Q: What does r2SCAN meta-GGA give for La$_2$Mg$_4$IrAg (Amm2, No. 38)?
A: The volume per atom is 24.0 Å^3/atom.

Task: estimate the r2SCAN+rVV10 result for Tl$_3$TbBi$_2$Se$_6$ (C2/m, No. 12).
Answer: volume per atom 29.3 Å^3/atom

Q: What does r2SCAN meta-GGA give for Ba$_6$Ag$_5$ (Immm, No. 71)?
A: The volume per atom is 37.0 Å^3/atom.

Q: What does r2SCAN meta-GGA give for VAuGa (C2/m)?
A: The volume per atom is 15.7 Å^3/atom.

Task: estimate the r2SCAN meta-GGA result for tetragonal LaOF (P4/nmm, No. 129).
Answer: volume per atom 16.1 Å^3/atom
Experimentally, it has a volume of 16.32 Å³/atom (diffraction).

Q: What does r2SCAN+U give for Mg$_2$VWO$_6$ (P2$_1$/c, No. 14)?
A: The volume per atom is 10.2 Å^3/atom.

Task: estimate the r2SCAN meta-GGA result for Ba2Pt3InGa4 (P-4m2).
Answer: volume per atom 22.0 Å^3/atom

Task: estimate the r2SCAN meta-GGA result for PbBi2MgO6 (R3).
Answer: volume per atom 14.1 Å^3/atom

Task: estimate the r2SCAN meta-GGA result for Sr3IrGa3 (C2/m).
Answer: volume per atom 27.1 Å^3/atom

Q: What does r2SCAN+U+rVV10 give for RbSrTiCl$_6$ (Cc, No. 9)?
A: The volume per atom is 26.3 Å^3/atom.

Task: estimate the r2SCAN+rVV10 result for Ba$_2$TeSe (Pmmn, No. 59).
Answer: volume per atom 39.6 Å^3/atom

Task: estimate the r2SCAN meta-GGA result for WFe$_4$Ni$_{15}$ (P4/mmm, No. 123).
Answer: volume per atom 11.0 Å^3/atom

Q: What does r2SCAN meta-GGA give for Pd3PtAg2 (P21/m)?
A: The volume per atom is 15.7 Å^3/atom.

Task: estimate the r2SCAN+rVV10 result for KAcSnBr$_6$ (P4$_2$nm, No. 102).
Answer: volume per atom 39.7 Å^3/atom

Task: estimate the r2SCAN meta-GGA result for Zr$_6$Pd$_5$Cu (P-1, No. 2).
Answer: volume per atom 18.5 Å^3/atom

Task: estimate the r2SCAN+U result for Tl2AgCeCl6 (P21/c).
Answer: volume per atom 29.7 Å^3/atom

Task: estimate the r2SCAN+rVV10 result for Ca$_6$P$_2$NBr$_3$ (C2/m, No. 12).
Answer: volume per atom 24.5 Å^3/atom

Q: What does r2SCAN meta-GGA give for Ba$_2$MgAu$_7$ (P-4m2, No. 115)?
A: The volume per atom is 24.3 Å^3/atom.

Task: estimate the r2SCAN meta-GGA result for RhAuSn$_4$ (Pbam, No. 55).
Answer: volume per atom 22.4 Å^3/atom

Task: estimate the r2SCAN+rVV10 result for Rb$_2$Tl$_3$AgBr$_6$ (C2/m, No. 12).
Answer: volume per atom 34.5 Å^3/atom

Q: What does r2SCAN+rVV10 give for K$_2$NaScCl$_6$ (P2$_1$/c, No. 14)?
A: The volume per atom is 25.9 Å^3/atom.

Q: What does r2SCAN meta-GGA give for CeAc$_2$PaN$_4$ (P2/m, No. 10)?
A: The volume per atom is 17.9 Å^3/atom.

Q: What does r2SCAN meta-GGA give for Sr$_3$CuGa$_3$ (C2/m, No. 12)?
A: The volume per atom is 27.2 Å^3/atom.

Task: estimate the r2SCAN+U result for Li$_4$FeZrO$_6$ (C2, No. 5).
Answer: volume per atom 9.4 Å^3/atom

Q: What does r2SCAN+rVV10 give for La$_4$Bi$_2$N (P2$_1$/m, No. 11)?
A: The volume per atom is 31.5 Å^3/atom.

Task: estimate the r2SCAN+rVV10 result for C$_{14}$H$_6$CuN$_7$ (C222$_1$, No. 20).
Answer: volume per atom 13.0 Å^3/atom

Task: estimate the r2SCAN meta-GGA result for PaCu$_4$Si$_3$ (P4/mmm, No. 123).
Answer: volume per atom 14.8 Å^3/atom

Q: What does r2SCAN meta-GGA give for FeNiAl$_5$ (Amm2, No. 38)?
A: The volume per atom is 13.7 Å^3/atom.

Task: estimate the r2SCAN meta-GGA result for Sr$_2$Co$_2$As$_2$N (C2/m, No. 12).
Answer: volume per atom 18.9 Å^3/atom

Q: What does r2SCAN+rVV10 give for Y8SnSb3Te4 (R-3m)?
A: The volume per atom is 29.4 Å^3/atom.

Q: What does r2SCAN+rVV10 give for C$_4$H$_{14}$Na$_2$O$_9$S$_4$ (Pc, No. 7)?
A: The volume per atom is 10.2 Å^3/atom.
In experiments on it, the volume is 10.60 Å³/atom (150 K, diffraction).

Q: What does r2SCAN meta-GGA give for SrMg$_3$Cu$_2$ (P6/mmm, No. 191)?
A: The volume per atom is 21.9 Å^3/atom.